In4Ga4SSe7 in P3m1, no. 156 by PET-OMAD-S+D3(BJ) (machine-learned potential) -> volume 24.7 Å³ per atom
wurtzite GaAs in P63mc, no. 186 by GGA-PBEsol -> orientationally averaged effective hole mass (harmonic average) 0.080 m_0, arithmetic mean of the Voigt and Reuss shear moduli 42.78 GPa, E_Hill 106.5 GPa, elastic stiffness constant C11 132.9 GPa, elastic stiffness constant C12 45.25 GPa; vs lab value: GaAs (F-43m): hole mass = 0.45 m_e (valence band mass), shear modulus = 46.6 GPa, Young's modulus = 117 GPa
VWS4 in Cm, no. 8, on the lattice of NbWS4 by optB86b-vdW -> DOS within ~0.2 eV of EF 0.480 states/eV per atom
InGaSe2, sheet, -0.75% biaxial strain in its plane by r²SCAN -> electron effective mass m* 0.17 m_0
CsNaPb2Br6 in P4/mmm, no. 123, on the lattice of CsNaPb2I6 by HSE06@PBE -> calculated VBM–CBM gap 2.75 eV
Gd2O2Se in P-3m1, no. 164 by GGA-PBEsol -> a 3.852 angstrom, unit cell dimension c 6.814 angstrom, ρ 8.071 g/cm³, ⟨dNN⟩ 2.428 angstrom, shortest O–neighbor distance in the first coordination shell 2.292 angstrom, distance from oxygen to the furthest atom in its first coordination sphere 2.298 angstrom; vs lab value: a = 3.873, c = 6.854 Å (hexagonal La2O3 type)
PbAl2ZrO6 in R32, no. 155 by rev-vdW-DF2 (remark: doubtful: it includes the strain energy of another functional's geometry) -> ΔEf -2.79 eV per atom
ZrO2 in Fm-3m, on the lattice of CeO2 by GGA-PBEsol -> lowest ω_opt(Γ) (< 0 if imaginary) -139.0 cm-1
CuTaS3 in Pnma, no. 62, -2.25% uniaxial strain along [001], other dimensions held by GLLB-SC -> calculated VBM–CBM gap 0.91 eV; vs lab value: CuTaS3 (Pnma): optical gap = 1.0 eV (roughly, at an unstated temperature, by diffuse reflectance, on a powder)
NiIn2 in P-3m1 by LDA (VWN) -> DOS within ~0.2 eV of EF 0.586 states/eV per atom, mean carrier speed at the Fermi energy 6.240 10⁵ m/s
WMoC2 in Pmm2, no. 25, +0.8% uniaxial strain along [010] by PW91 -> DOS within ~0.2 eV of EF 0.191 states/eV per atom, mean carrier speed at the Fermi energy 4.825 10⁵ m/s
inverse spinel Mg2SnO4 in Imma by r²SCAN -> electron effective mass m* 0.33 m_0
ZnSn2GeO4 in Cm by rev-vdW-DF2 -> ΔEf -1.24 eV per atom
Sr2HfZrO6 in P4/mmm, no. 123 by DFT-LDA -> calculated Eg^dir 3.633 eV
CdIn2Te4 in Fmm2 by GGA-PBE -> volume 37.1 Å³ per atom; vs lab value: CdIn2Te4 (I-4): volume = 34.10 Å³/atom (diffraction)
BaSrTi2O6 in P4/mmm, no. 123, -1% uniaxial strain along [001] by GGA-PBEsol -> a 3.947 angstrom, unit cell dimension c 7.790 angstrom, ρ 5.702 g/cm³, ⟨dNN⟩ 2.113 angstrom, shortest Sr–neighbor distance in the first coordination shell 2.727 angstrom, distance from strontium to the furthest atom in its first coordination sphere 2.791 angstrom
In4S3Te3 in C2/m, no. 12 by PBE+D3(BJ) -> DOS within ~0.2 eV of EF 0.170 states/eV per atom
inverse spinel Cd2SnO4 in Imma, no. 74 by HSE06@PBE -> calculated VBM–CBM gap 1.68 eV
MnFe4B2P in I4/mcm, no. 140, -3% biaxial strain in the (100) plane by CHGNet 0.3.0 (machine-learned potential) -> volume 9.4 Å³ per atom
3C-SiC by PET-OMAD-S (machine-learned potential) -> volume 10.3 Å³ per atom; vs lab value: volume = 10.35 Å³/atom (diffraction)
hcp Si by SCC-DFTB (tight binding) -> DOS within ~0.4 eV of EF 0.462 states/eV per atom
SbNbO4 in Cmmm, no. 65 by DFT-LDA (remark: doubtful: it includes the strain energy of another functional's geometry) -> ΔEf -2.28 eV per atom
MoReS2Se2 in P3m1 by PBE+D3(BJ) -> a 3.221 angstrom, unit cell dimension c 24.50 angstrom, ρ 7.607 g/cm³, ⟨dNN⟩ 2.446 angstrom
fluorite RuO2 by GGA-PBE -> calculated VBM–CBM gap 0.51 eV; vs lab value: RuO2 (P42/mnm): band gap = 0 eV (a metal, no gap)
TaNbO5 in Pm by HSE06@PBE -> calculated VBM–CBM gap 3.60 eV
Hg2PCl in R3m, no. 160 by SevenNet-l3i5 (machine-learned potential) (remark: without LO-TO splitting) -> highest-frequency Γ mode without LO–TO splitting 281 cm-1
FeCo2Pd in P-6m2, no. 187 by PET-OMat-S (machine-learned potential) -> volume 12.3 Å³ per atom
Sn5Si9 in R3m, no. 160, +2.4% uniaxial strain along [11-20] by GGA-PBE -> DOS within ~0.4 eV of EF 0.070 states/eV per atom, E(ε) − E(0) 4.391 meV per atom, longitudinal stress in uniaxial tension (+) or compression (−) 2.272 GPa
Al2PAs in R3m, no. 160, +1.2% biaxial strain in the (0001) plane by GW (G₀W₀@PBE) -> calculated Eg^dir 2.783 eV
BaHfSi3O9 in P-6c2, no. 188, -0.8% biaxial strain in the (0001) plane by mBJ -> electron effective mass m* 2.67 m_0
Cd3In2GeO8 in Cm, no. 8 by DFT-LDA -> mean distance d_avg of the 6 nearest atoms from the Ge site 1.988 angstrom
KTaO3 in Pm-3m, no. 221 by GGA-PBEsol -> electron effective mass m* 0.39 m_0; vs lab value: electron mass = 0.8 m_e (perovskite, density-of-states, Seebeck coefficient)